Formula & Symmetry & Case & Functional & Atomic volume [Å^3/atom] & experimental value \\
\hline
α-quartz SiO2 & P3121 & -1% biaxial strain in the (0001) plane & DFT (PBEsol) & 13 & unstrained SiO2 (P3221): volume 12.56 Å³/atom (diffraction) \\
CaGeP$_{2}$ & P3m1 & - & DFT (PBEsol) & 26 & - \\
Ba$_{2}$TiSnO$_{6}$ & P4/mmm & -1.6% biaxial strain in the (100) plane & rigid-ion Morse (force field) & 13 & - \\
HgAlInS$_{2}$Se$_{2}$ & C2 & - & DFT (PBE) & 27 & - \\